Calculated properties

formula  symmetry  case  functional  remark  result  measured
NbTa₃Rb₄O₁₂  Im-3m  -  r2SCAN+D3(BJ)  -  CBM effective mass 0.43 m0  -
Ga₂InCd₃P₃Se₃  Cm  -  hybrid DFT (HSE06)  -  mass per unit volume 5.079 g cm⁻³; average nearest-neighbor distance 2.482 angstrom; a 7.087 angstrom; lattice parameter b 12.28 angstrom; lattice constant c 7.312 angstrom; conventional unit cell angle β 108.8 degrees  -
ZnSrB₂O₅  C2  -  MVS  -  CBM effective mass 0.51 m0  -
TaGe  Cmmm  -  DFT (r2SCAN)  -  near-Fermi-level density of states (DOS, window half-width ≈ 0.4 eV) 0.620 states/eV per atom; max. Γ phonon freq. (computed cell) 261.5 cm^-1  -
MnO2  Pnnm  at 4.5 GPa  MACE-MPA-0 (machine-learned potential)  doubtful; without LO-TO splitting  highest phonon wavenumber at q = 0 (without LO–TO splitting) 663 cm^-1  MnO2 (lambda, delithiated spinel, Fd-3m) at ambient pressure: highest zone-centre phonon = 640 cm⁻¹ (powder, ex situ Raman mapping)
K2LiInBr2Cl4  P1  -  vdW-DF3-opt1  doubtful: it includes the strain energy of another functional's geometry  formation enthalpy -1.7 eV/atom  -
NbLaMg₂O₆  R3  -  hybrid DFT (HSE06)  -  computed min. direct gap 5.276 eV  -
MgCdZn2S4  P-42m  -  DFT (PBEsol)  -  elastic stiffness c13 58.74 GPa; elastic stiffness c33 92.59 GPa; elastic stiffness c44 33.12 GPa; Hill-averaged Poisson ratio 0.341; polycrystalline longitudinal sound velocity 5.104 km/s; transverse acoustic velocity vT in polycrystalline form 2.506 km/s  -
LaCaAsSe  R3m  -  rev-vdW-DF2  doubtful: it includes the strain energy of another functional's geometry  formation enthalpy -1.8 eV/atom  -
Ga4P3N  Pm-3m  -  MACE-MPA-0 (machine-learned potential)  -  max. Γ phonon freq. (computed cell) 231.1 cm^-1  -
SnIrCa  P4/nmm  at 3 GPa  DFT (r2SCAN)  without LO-TO splitting  highest phonon wavenumber at q = 0 (without LO–TO splitting) 223 cm^-1  -
GaCuPdBa  R3m  -3% biaxial strain in the (0001) plane  PET-OMAD-S (machine-learned potential)  without LO-TO splitting  highest phonon wavenumber at q = 0 (without LO–TO splitting) 235 cm^-1  -
GaMoTa  I4mm  -  PBEsol+DMFT  -  highest long-lived on-site d-electron moment in the paramagnetic (PM) phase 0.031 Bohr magnetons; largest instantaneous d-electron local moment 1.728 Bohr magnetons; ratio of the quasiparticle effective mass to the band mass 1.061  -
RuPb2  I4/mcm  -  hybrid DFT (HSE06)  without LO-TO splitting  highest phonon wavenumber at q = 0 (without LO–TO splitting) 187 cm^-1  -
CdHg2Zn2Se5  R3m  +2.4% biaxial strain in the (0001) plane  HISS+SOC  -  computed band gap 1.0 eV  -
Al₅RhLa  P4/mmm  -  DFT (PBEsol)  -  mean atomic volume 19 Å^3/atom  -
LaRh2GaGe  I4mm  -  DFT (LDA)  -  formation enthalpy -0.9 eV/atom  -
magnesium oxide (MgO)  Fm-3m  -  DFT (PBEsol)  without LO-TO splitting  highest phonon wavenumber at q = 0 (without LO–TO splitting) 388 cm^-1  highest zone-centre phonon = 396 cm⁻¹ (rocksalt, single crystal, 300 K, infrared spectroscopic ellipsometry)
CaTiCu2  P4/mmm  -  MACE-MPA-0 (machine-learned potential)  -  formation enthalpy 0.0 eV/atom  -
Sc2InY2N5  C2/m  -  DFT (r2SCAN)  -  average distance from the Y site to its 6 nearest neighbors 2.386 angstrom  -
scandium oxysulfide (Sc₂O₂S)  P-3m1  -  vdW-DF-cx  -  hole effective mass (harmonic mean over directions) 0.698 m0  -
BeCaSe₂  Cm  -  DFT (PBEsol)  -  mean atomic volume 23 Å^3/atom  -
SnCd₄SSe₄  R3m  -  DFT (r2SCAN)  -  formation enthalpy -0.6 eV/atom  -
Zn₂HgBeS₄  R3m  +1.5% uniaxial strain along [1-100]  DFT (r2SCAN)  -  a 3.821 angstrom; lattice constant c 37.94 angstrom; mass per unit volume 4.918 g cm⁻³; average nearest-neighbor distance 2.266 angstrom; minimum first-shell distance around S 2.078 angstrom; longest S bond length in the first coordination shell 2.529 angstrom  -
Sc2Ge2Te7  C2/m  -  DFT (r2SCAN)  -  mean atomic volume 35 Å^3/atom  -
TiCaTeO₆  P312  -  RPA@r2SCAN  -  formation enthalpy -2.4 eV/atom  -
Al₄N₃P  P-43m  -  PET-OMAD-S (machine-learned potential)  without LO-TO splitting  highest phonon wavenumber at q = 0 (without LO–TO splitting) 567 cm^-1  -
AlB2-type titanium diboride  -  -  AM05  -  mean atomic volume 8 Å^3/atom  volume = 8.55 Å³/atom (diffraction)
IrBa₂H₅  I4mm  -  DFT (r2SCAN)  doubtful: two programs disagree under PBEsol  mass per unit volume 5.993 g cm⁻³  -
MgCaC₄  Cmmm  -  DFT (LDA)  -  mean high-frequency relative permittivity 3.919; orientationally averaged refractive index in the long-wavelength limit 1.980  -
AlCu₂Pt  I-4m2  on the lattice of PtNi2Al  DFT (r2SCAN)  without LO-TO splitting  highest phonon wavenumber at q = 0 (without LO–TO splitting) 323 cm^-1  -
wolframite-type nickel molybdate  P2/c  -2% biaxial strain in the (001) plane  PBEsol+DMFT  not the ground state  computed band gap 2.5 eV  unstrained NiMoO4 (P2/c): band gap = 1.7 eV (polycrystal, 295 K, optical reflectance edge)